First-principles data

Calculations on RbUBr4 (C2/c) with HSE06 yield a calculated smallest valence-to-conduction band separation at the same k-point of 0.60 eV.
With HSE06, we obtain for CrNbO4 (P2/c) a calculated smallest valence-to-conduction band separation at the same k-point of 3.70 eV. In the lab, CrNbO4 (alloy, P42/mnm) shows a band gap of 2.39 eV (UV-vis diffuse reflectance).
Calculations on Ca8AuAs5 (I-4) with HSE06 yield a calculated smallest valence-to-conduction band separation at the same k-point of 1.67 eV, a calculated SOC-corrected band gap of 1.15 eV and a calculated SOC-corrected minimum direct gap of 1.39 eV.
Calculations on InSbTe3 (R3m) with HSE06 yield a calculated smallest valence-to-conduction band separation at the same k-point of 0.87 eV, a calculated SOC-corrected band gap of 0.14 eV and a calculated SOC-corrected minimum direct gap of 0.67 eV.
With HSE06, we obtain for C12H8Cl2N2O2Os (Pc) a calculated smallest valence-to-conduction band separation at the same k-point of 3.07 eV, a calculated SOC-corrected band gap of 2.94 eV and a calculated SOC-corrected minimum direct gap of 2.98 eV.
With r2SCAN+U, we obtain for Ba8Fe8O21 (P1) a calculated smallest valence-to-conduction band separation at the same k-point of 0.80 eV.
Calculations on Ba3AlAs3 (Cmce) with HSE06 yield a calculated smallest valence-to-conduction band separation at the same k-point of 1.29 eV and a calculated SOC-corrected band gap of 1.22 eV.
With HSE06, we obtain for SrSi7N10 (Pc) a calculated smallest valence-to-conduction band separation at the same k-point of 5.54 eV and a calculated SOC-corrected band gap of 5.32 eV.